Simulation summary

NaBC (P63/mmc) by r2SCAN+rVV10 => volume 9.4 Å³/atom
CsTmCdTe3 (Cmcm) by r2SCAN+rVV10 => volume 36.3 Å³/atom; vs observed: volume = 36.54 Å³/atom (293 K, diffraction)
SrAg (Pnma) by r2SCAN+rVV10 => volume 30.9 Å³/atom; vs observed: volume = 31.59 Å³/atom (diffraction)
Hf2TcPd (Fm-3m) by r2SCAN => volume 17.5 Å³/atom
o-Zr3N4, nonmagnetic calculation by r2SCAN => volume 11.8 Å³/atom; vs observed: Zr3N4 (I-43d): volume = 10.94 Å³/atom (diffraction)
Ag3SnTe3 (P21/c) by r2SCAN => volume 31.7 Å³/atom
Mg4Rh3Ag (R-3m) by r2SCAN+rVV10 => volume 15.2 Å³/atom
Sr2Ti2O5Cl2 (I4/mmm) by r2SCAN+rVV10 => volume 16.3 Å³/atom
K2ZnGeTe4 (I-42m) by r2SCAN+rVV10 => volume 31.5 Å³/atom
PtPb (P63/mmc) by r2SCAN => volume 22.3 Å³/atom; vs observed: volume = 21.49 Å³/atom (diffraction)
Ca2Si5N8 (Cc) by r2SCAN => volume 12.0 Å³/atom
BaAs2S4 (P21/c) by r2SCAN+rVV10 => volume 24.8 Å³/atom